At the PBEsol level, perovskite potassium trifluoromagnesate (under 6 GPa pressure) shows a mean atomic volume of 11.8 Å³/atom. When KMgF3 (Pm-3m) at ambient pressure is measured, the volume is 12.70 Å³/atom (diffraction).